{"compound": "YPt3P", "space_group": "P4mm", "system": "-3% biaxial strain in the (001) plane", "method": "optB86b-vdW", "remark": "without LO-TO splitting", "top zone-centre optical mode [cm⁻¹]": 446}
{"compound": "Ag2AlBS4", "space_group": "I-4", "method": "DFT-r2SCAN", "formation energy per atom [eV per atom]": -0.64}
{"compound": "NbRuSi", "space_group": "P-6m2, hexagonal", "system": "at the lattice parameters of NbRuGe", "method": "DFT-r2SCAN", "density of states within about 0.2 eV of the Fermi energy [states/eV per atom]": 0.516, "average Fermi velocity [10⁵ m/s]": 5.485}
{"compound": "Y4CNS2", "space_group": "P2/m, monoclinic", "method": "DFT-r2SCAN", "electron-phonon resistivity at 300 K [micro-ohm cm]": 21.1}
{"compound": "Ba3Ca", "space_group": "Cmmm, orthorhombic", "method": "DFT-r2SCAN", "electron-phonon resistivity at 300 K [micro-ohm cm]": 52.4}
{"compound": "CdO", "space_group": "F-43m", "system": "at 3 GPa", "method": "SCAN", "average volume per atom [Å³/atom]": 15.8, "measured": "CdO (Fm-3m) at ambient pressure: volume 12.94 Å³/atom (diffraction)"}
{"compound": "Mg3BN3", "space_group": "P4/mmm", "system": "+3% biaxial strain in the (001) plane, other dimensions held", "method": "DFT-r2SCAN", "average nearest-neighbor distance [angstrom]": 1.760, "distance from magnesium to the closest atom in its first coordination shell [angstrom]": 2.013, "maximum distance from Mg to its first-shell neighbors [angstrom]": 2.311}
{"compound": "Mg2PbSiAs4", "space_group": "I-4, tetragonal", "method": "DFT-PBEsol", "remark": "without LO-TO splitting", "top zone-centre optical mode [cm⁻¹]": 374}